TaRuSn (space group F-43m) | r2SCAN | formation energy per atom: -0.1 eV per atom
LiNi<sub>2</sub>VO<sub>4</sub> (space group P-1) | r2SCAN+U | average volume per atom: 9 A^3/atom
beta-Y2NCl3 (space group C2/m) | r2SCAN | mass density: 3.59 g/cc | energy relative to competing phases: -26 meV/atom | E<sub>coh</sub>: 5.28 eV per atom
MgTi2H6 (space group Immm) | r2SCAN | net spin moment: 0.0 μ_B/atom
rutile (TiO<sub>2</sub>) | r2SCAN+rVV10 | shear modulus: 118 GPa | modulus of elasticity: 305 GPa [experiment: shear modulus = 111.6 GPa (Hill average of measured elastic constants), Young's modulus = 283 GPa (rutile, ceramic)]
KSi2BS6 (space group P1) | r2SCAN | net spin moment: 0.0 μ_B/atom
Sr<sub>2</sub>HfZrO<sub>6</sub> (space group P2<sub>1</sub>/c) | r2SCAN | formation energy per atom: -3.6 eV per atom
CaCN<sub>2</sub> (space group R-3m) | r2SCAN+rVV10 | net spin moment: 0.0 μ_B/atom
V<sub>3</sub>OsBe<sub>3</sub> (space group P6mm) | PBE | calculated band gap: 0.0 eV
USc<sub>2</sub>Rh<sub>5</sub>B<sub>2</sub> (space group P4/mbm) | r2SCAN (remark: the magnetic order is undecided) | net spin moment: 0.2 μ_B/atom
Cs2S2O7 (space group C2) | r2SCAN | net spin moment: 0.0 μ_B/atom
Na<sub>3</sub>MnThCl<sub>9</sub> (space group C2/m) | r2SCAN+U+rVV10 | formation energy per atom: -2.1 eV per atom